A sheet of SbVSe4 (-0.8% uniaxial strain in its plane, at right angles to a shortest lattice vector) was studied in PBE, where its magnetic moment equals 0.13 μB/atom.
Within MS2, FePt intermetallic (R3̄m, #166) is found to have a magnetic moment of 1.61 μB/atom. Measurements on FePt (P4/mmm) find a net moment of 1.7 μB/atom.